DFT results

GGA-PBE gives the hexagonal NaMo3S3(0001) surface in No. 176 (d_slab = 6.6 Å) a work function of 4.15 eV. DFT-LDA gives the marcasite FeTe2(010) surface (d_slab = 12.3 Å) (remark: doubtful) a work function of 4.93 eV. GGA-PBE predicts that the trigonal PtSeTe(11-20) surface in No. 156 (d_slab = 5.9 Å) has a work function of 5.18 eV. GGA-PBEsol gives the tetragonal PdF4(110) surface in No. 109 (d_slab = 9.3 Å) a work function of 8.55 eV. GGA-PBEsol predicts that the cubic CaAu2Cd(110) surface in No. 225 (d_slab = 9.7 Å) has a work function of 3.42 eV. DFT-LDA gives the Ru(10-10) surface (d_slab = 11.6 Å) a work function of 5.16 eV. Measurements on it find a work function of 4.6 eV (single crystal, (10-10) face, recommended from several methods). PW91 predicts that the tetragonal WNi(110) surface in No. 123 (d_slab = 11.3 Å) has a work function of 3.92 eV. GGA-PBE gives the cubic NiSi2(111) surface in No. 225 (d_slab = 6.3 Å) a work function of 4.53 eV. Experiment gives NiSi2 (Fm-3m) a work function of 5.03 eV. GGA-PBE gives the tetragonal LiGe(110) surface in No. 88 (d_slab = 3.5 Å) a work function of 3.50 eV. GGA-PBE gives the (100) surface of Si3C2Ge in Imm2 (4.9 Å film) a work function of 5.14 eV. GGA-PBEsol predicts that the orthorhombic WCr2Si6(001) surface in No. 21 (d_slab = 12.8 Å) (remark: doubtful) has a work function of 4.36 eV. r²SCAN predicts that the hcp Y(10-11) surface in No. 194 (d_slab = 10.9 Å) has a work function of 3.22 eV. When Y (P63/mmc) is measured, the work function is 3.1 eV (photoelectric measurement).